First-principles data

Task: estimate the LDA result for Cr in dilute solid solution in orthorhombic PdSi.
Answer: enthalpy of solution of Cr substituting for Pd -0.37 eV, E_sol(Cr_Pd) at the solubility limit 0.79 eV, relaxation volume of Cr on the Pd site -3.9 Å^3 and Cr_Pd–vacancy binding energy 0.09 eV

Q: What does r2SCAN give for Sc3Sn in P63/mmc?
A: The largest site-resolved magnetic moment is 0.57 μB, the saturation magnetization is 0.30 T, the Fermi-level spin polarization magnitude is 21 % and the FM stabilisation energy against the most favourable competing order is 24 meV per magnetic atom.

Q: What does r2SCAN+U give for MgFe2PdO6 in R3?
A: The net magnetic moment μ is 0.00 μB/atom.

Task: estimate the band alignment in G0W0 (on r2SCAN's bands) result for the (111) facet of CaF2 in Fm-3m, cubic.
Answer: G0W0 ionization potential 11.32 eV and depth of the G0W0 quasiparticle conduction band edge below the vacuum level -0.30 eV
Experiment gives CaF2 (Fm-3m) an ionisation energy of 11.96 eV (printed as work function, counted from valence band top).

Task: estimate the r2SCAN result for the (104) facet of Co4Ga3Ge in P4/mmm, tetragonal.
Answer: specific surface energy 1.39 J/m2

Q: What does G₀W₀@r2SCAN (with r2SCAN's spin-orbit coupling added) give for As4CdIn2Si in I-42m, tetragonal?
A: The calculated minimum direct band gap (G0W0+SOC) is 0.92 eV and the calculated difference between the direct and fundamental band gaps (G0W0+SOC) is 0.00 eV.

Q: What does r2SCAN give for the (111) surface of Ta4Mo3Ir in Pmmm?
A: The specific surface energy is 3.12 J/m2.

Q: What does r2SCAN give for Mo4VW4 in Fmmm, orthorhombic?
A: The elongation of the equilibrium crystal shape is 1.02, the particle flatness (Wulff model) is 1.03, the Wulff-averaged surface energy is 3.373 J/m2, the formation energy of a 5 nm nanoparticle is 0.356 eV/atom and the sphericity of the Wulff shape is 0.96.

Q: What does r2SCAN+rVV10 give for LuWO4 in P2/c?
A: The shear modulus μ is 72 GPa and the tensile modulus is 190 GPa.

Q: What does r2SCAN+rVV10 give for the (100) facet of AuI7Pb2 in P-1, triclinic?
A: The specific surface energy is 0.21 J/m2.

Q: What does PBEsol give for InNi3 in Pm-3m, cubic?
A: The net magnetic moment μ is 0.17 μB/atom.

Task: estimate the r2SCAN result for O2Sn in P3_221, trigonal.
Answer: volume per atom 16.7 Å³ per atom
In the lab, O2Sn (P42/mnm) shows a volume of 11.91 Å³/atom (diffraction).

Q: What does r2SCAN give for Hf4N4Ta in I4/m, tetragonal?
A: The volume per atom is 12.5 Å³ per atom.

Task: estimate the r2SCAN+rVV10 result for Cs2AgScCl6 in Fm-3m.
Answer: volume per atom 27.9 Å³ per atom

Task: estimate the r2SCAN result for Mg5Pd in P-62m, hexagonal.
Answer: volumetric mass density 3.25 g/cm³, ΔE vs. competing phases 61 meV/atom, cohesive energy Ec 2.34 eV/atom and electronic DOS g(EF) 0.36 per eV per atom

Task: estimate the r2SCAN result for Hf3ZrN2 in Pm.
Answer: volumetric mass density 11.69 g/cm³, ΔE vs. competing phases 5 meV/atom, cohesive energy Ec 7.13 eV/atom and electronic DOS g(EF) 0.40 per eV per atom

Q: What does r2SCAN with spin-orbit coupling give for NaCl-type SeSn?
A: The energy gap at the r²SCAN level with spin–orbit interaction is 0.20 eV.

Task: estimate the r2SCAN result for the (0001) surface of Rh2AlSi2 in P-3m1.
Answer: specific surface energy 1.36 J/m2

Q: What does HSE06 give for Mg3N3OP in Pmn2_1, orthorhombic?
A: The calculated Eg (direct) is 4.85 eV.

Q: What does r2SCAN give for Ga2Al4O9 in C2/m?
A: The volume per atom is 9.7 Å³ per atom.

Task: estimate the r2SCAN result for Ca2Mn3O8 in C2/m, monoclinic.
Answer: shear modulus μ 64 GPa and tensile modulus 167 GPa

Q: What does r2SCAN give for the (112) surface of TiAl3-type Pd3Tl in I4/mmm?
A: The r²SCAN adsorption energy of H is -0.61 eV, the r²SCAN adsorption energy of S is -1.358 eV and the r2SCAN-calculated ΔΔE_ads(H − S) is 0.75 eV.

Q: What does r2SCAN+rVV10 give for Au2CdGeSe3Te in Cm, monoclinic?
A: The calculated band-gap energy is 0.05 eV.

Q: What does r2SCAN give for the (310) facet of OTa in Pm-3m, cubic?
A: The electron work function is 3.54 eV.

Task: estimate the r2SCAN result for Ag7Cr8CuS32Zr8 in Fmm2, orthorhombic.
Answer: largest site-resolved magnetic moment 2.78 μB, saturation magnetization 0.00 T and FM stabilisation energy against the most favourable competing order -9 meV per magnetic atom

Q: What does r2SCAN+rVV10 give for C2Hf3 in Fddd, orthorhombic?
A: The elongation of the equilibrium crystal shape is 1.01, the particle flatness (Wulff model) is 1.03, the surface area fraction of the dominant form on the equilibrium crystal shape is 53.4 %, the Wulff-averaged surface energy is 2.47 J/m2 and the formation energy of a 5 nm nanoparticle is -0.638 eV/atom.

Q: What does HSE06+D3 give for BiSe3Y in Pnma, orthorhombic?
A: The calculated band-gap energy is 1.86 eV.

Task: estimate the r2SCAN+rVV10 result for HgZn2S3 in Fdd2.
Answer: volumetric mass density 5.59 g/cm³, ΔE vs. competing phases 22 meV/atom and cohesive energy Ec 2.93 eV/atom

Q: What does r2SCAN give for the (0001) surface of MgGeTeO6 in P-31c?
A: The specific surface energy is 0.91 J/m2.

Q: What does HSE06 give for M-fergusonite NbO4Pr (remark: 4f levels left out)?
A: The calculated band-gap energy is 5.25 eV.

Q: What does r2SCAN+rVV10 give for Ag2Sn3Sr2 in Cmcm, orthorhombic?
A: The shear modulus μ is 31 GPa and the tensile modulus is 78 GPa.

Task: estimate the r2SCAN result for C3TlZr4 in P6_3/mmc, hexagonal.
Answer: formation energy per atom -0.90 eV/atom